Computed values

Q: What does r²SCAN give for zinc-blende ZnS (No. 216) (biaxially strained by -0.5% in the (111) plane)?
A: The lattice parameter a is 5.375 angstrom, the ρ is 4.169 g cm⁻³, the mean nearest-neighbour (NN) spacing is 2.326 angstrom, the min. S–1NN distance is 2.326 angstrom, the longest S bond length in the first coordination shell is 2.330 angstrom and the strain component in the direction normal to (111) is 0.324 %.
As measured, unstrained ZnS (F-43m) has a = 5.41 Å (quoted from Landolt-Börnstein). As measured, unstrained ZnS (sphalerite, F-43m) has a density of 4.09 g/cm³.

Q: What does HSE give for HfRhAu₂ (No. 123)?
A: The formation energy from the elements is -0.52 eV/atom.

Task: estimate the mBJ result for SrRuTeO₆ (No. 149) (-2.4% axial strain along [0001] at fixed cross-section).
Answer: net magnetization 0.22 Bohr magnetons per atom

Q: What does r2SCAN+rVV10 give for Ta₃S₂ (No. 139) (remark: without LO-TO splitting)?
A: The highest phonon wavenumber at q = 0 (without LO–TO splitting) is 317 1/cm.

Q: What does r2SCAN+rVV10 give for SnHfS4 (R3m)?
A: The average electron effective mass is 1.33 mₑ.

Task: estimate the GGA-PBEsol result for La2O2Te (I4/mmm) (+2.25% uniaxial strain along [110]).
Answer: strain energy 4.171 meV/atom and σ_uniaxial (tensile > 0) 2.820 GPa

Task: estimate the GGA-PBEsol result for KNa₃Cu₂As₂ (No. 6) (remark: doubtful).
Answer: average electronic part of the relative permittivity 9.759 and orientationally averaged refractive index in the long-wavelength limit 3.124

Task: estimate the GGA-PBEsol result for HfGeO₄ (No. 119).
Answer: static k value 12.2

Task: estimate the GGA-PBEsol result for niggliite (PtSn) (biaxially strained by +1.5% in the (0001) plane).
Answer: lowest q = 0 optical phonon frequency ν_opt (minus sign if imaginary) 67.11 1/cm

Q: What does HISS give for In3Ga2P5 (R3m)?
A: The calculated band gap E_g is 1.77 eV.

Task: estimate the GAM result for RbAlSi (No. 187).
Answer: average electron effective mass 0.32 mₑ

Task: estimate the GGA-PBEsol result for LaAgNiZn (No. 160).
Answer: electron-phonon resistivity at 300 K 24.2 μΩ·cm

Q: What does HSE06+D3(BJ) give for WMo2S5Se (P3m1)?
A: The mean atomic volume is 17.0 Å³ per atom.

Task: estimate the r²SCAN result for BaIn₂Ga₂ (No. 139) (external pressure of 4 GPa) (remark: without LO-TO splitting).
Answer: highest phonon wavenumber at q = 0 (without LO–TO splitting) 236 1/cm

Q: What does GGA-PBEsol give for Mg₂Cd₂HgSeTe₄ (No. 8) (biaxially strained by -3% in the (010) plane)?
A: The mean atomic volume is 31.6 Å³ per atom.

Task: estimate the GGA-PBEsol result for BaB₂GeO₆ (No. 148) (remark: doubtful).
Answer: directionally averaged hole effective mass (harmonic mean) 2.316 mₑ

Q: What does HISS give for rutile SnO2 (P42/mnm) (+1.5% biaxial strain in the (100) plane)?
A: The calculated minimum direct band gap is 4.195 eV, the strain energy is 5.428 meV/atom and the average of the two in-plane principal stresses (tension taken as positive) is 4.910 GPa.
In the lab, unstrained SnO2 (rutile, P42/mnm) shows a band gap of 3.5 eV.

Q: What does MACE-MPA-0 (machine-learned potential) give for RbGaO2 (I-42d)?
A: The formation energy from the elements is -1.95 eV/atom.

Q: What does r²SCAN give for ordered ScP₀.₅Sb₀.₅ (No. 123)?
A: The D(E) averaged from about 0.2 eV below to about 0.2 eV above E_F is 0.105 states/eV per atom.

Task: estimate the WC result for Hf₂PdCu (No. 123).
Answer: mean atomic volume 17.1 Å³ per atom

Q: What does r²SCAN give for Sc₆Se₅S (No. 189)?
A: The formation energy from the elements is -1.87 eV/atom.

Q: What does GGA-PBEsol give for Cu₂B₂STeSe₂ (No. 5)?
A: The formation energy from the elements is -0.11 eV/atom.

Task: estimate the GGA-PBEsol result for TaSi₂ (No. 129).
Answer: formation energy from the elements -0.44 eV/atom
Experiment gives TaSi2 (P6222) a formation enthalpy of -119.2 kJ/mol, or -0.4118 eV/atom (298 K).

Task: estimate the r2SCAN+SOC result for BaPtZn2Sn (I4mm).
Answer: calculated band gap E_g 0.00 eV